| Compound | Symmetry | observed | Method | Result |
|---|---|---|---|---|
| ScOI | Pmmn | - | hybrid DFT (HSE06) | calculated min. direct gap 3.34 eV |
| MoHgO₄ | C2/c | - | hybrid DFT (HSE06) | calculated min. direct gap 3.74 eV |
| ZnGeN₂ | I4̄2d | ZnGeN2 (Pna21): band gap = 3.4 eV (photoluminescence) | hybrid DFT (HSE06) | calculated min. direct gap 3.02 eV; calculated density 6.08 g cm⁻³; energy above the convex hull of competing phases 9 meV per atom |
| W₂B₂O₉ | Cmm2 | - | hybrid DFT (HSE06) | calculated min. direct gap 4.06 eV |
| NOClF₂ | P2₁/m | - | HSE06+D3 | calculated min. direct gap 3.22 eV; calculated density 2.11 g cm⁻³; energy above the convex hull of competing phases 42 meV per atom |
| Pb(HCO₂)₂ | P2₁2₁2 | - | hybrid DFT (HSE06) | calculated min. direct gap 5.47 eV |
| BeCu₂I₄ | I4̄2m | - | hybrid DFT (HSE06) | calculated min. direct gap 3.78 eV |
| ceria (CeO2) | Fm-3m | smallest direct gap = 3.27 eV (cubic fluorite, powder, UV-vis absorption) | hybrid DFT (HSE06) | calculated min. direct gap 3.71 eV |
| tetragonal TlSe | I4/mcm | smallest direct gap = 0.99 eV (in the basal plane, polarised optical measurement) | hybrid DFT (HSE06) | calculated min. direct gap 1.23 eV |
| Ag3NbSbO2(PO4)3 | Cc | - | hybrid DFT (HSE06) | calculated min. direct gap 2.80 eV; calculated energy gap including spin-orbit interaction 2.74 eV |
| TiBa₃S₄F₂ | P1̄ | - | DFT (r2SCAN) | calculated min. direct gap 2.84 eV |
| KGeBr₃ | R3c | - | hybrid DFT (HSE06) | calculated min. direct gap 2.33 eV |
| SnHg₂F₄ | I4/m | - | hybrid DFT (HSE06) | calculated min. direct gap 2.12 eV |
| ZnCaOS | P6₃mc | optical gap = 4.5 eV (the peak of the host exciton's band, not its onset, at 10 K, by luminescence excitation spectroscopy, on a powder) | hybrid DFT (HSE06) | calculated min. direct gap 4.04 eV |
| BaB₂Se₄ | I4/m | - | hybrid DFT (HSE06) | calculated min. direct gap 3.22 eV |
| Be₄P₂Te | I4̄m2 | - | hybrid DFT (HSE06) | calculated min. direct gap 1.68 eV; calculated density 3.46 g cm⁻³; energy above the convex hull of competing phases 53 meV per atom |
| BeGeN2 | P-4m2 | BeGeN2 (Pmc21): band gap = 4.9 eV (powder, diffuse reflectance) | hybrid DFT (HSE06) | calculated min. direct gap 4.34 eV; calculated density 4.98 g cm⁻³; energy above the convex hull of competing phases 8 meV per atom |
| TiKF₅ | P4/m | - | hybrid DFT (HSE06) | calculated min. direct gap 6.19 eV |
| SnCsF₃ | R3m | - | DFT-LDA | calculated min. direct gap 2.75 eV |
| IrBO3 | R-3c | - | hybrid DFT (HSE06) | calculated min. direct gap 3.56 eV |
| GaCu₂BSe₄ | I4̄ | - | hybrid DFT (HSE06) | calculated min. direct gap 2.11 eV |
| CdBrF | Pnma | - | r2SCAN+D3 | calculated min. direct gap 2.93 eV |
| NaBrCl₄ | P4/mbm | - | hybrid DFT (HSE06) | calculated min. direct gap 3.02 eV |
| RbB₂F₇ | C2/c | - | hybrid DFT (HSE06) | calculated min. direct gap 10.53 eV |